First-principles data

Experiment gives CdTe (F-43m) a volume of 34.01 Å³/atom (diffraction). zinc-blende CdTe (F-43m) was studied in PBE+D3(BJ), where its volume equals 35.0 Å³/atom.
When CuS2 (P21) is measured, the volume is 15.46 Å³/atom (293 K, diffraction). Within DFT-LDA, CuS2 (Pnnm) is found to have a volume of 15.4 Å³/atom.
As measured, unstrained BN (F-43m) has a volume of 5.91 Å³/atom (diffraction). cubic boron nitride (+1% (001) biaxial strain) was studied in non-SCC DFTB (tight binding), where its volume equals 6.5 Å³/atom.
Within PET-OMAD-S (machine-learned potential), ordered CdTe0.25S0.75 (Cm) is found to have a volume of 26.9 Å³/atom.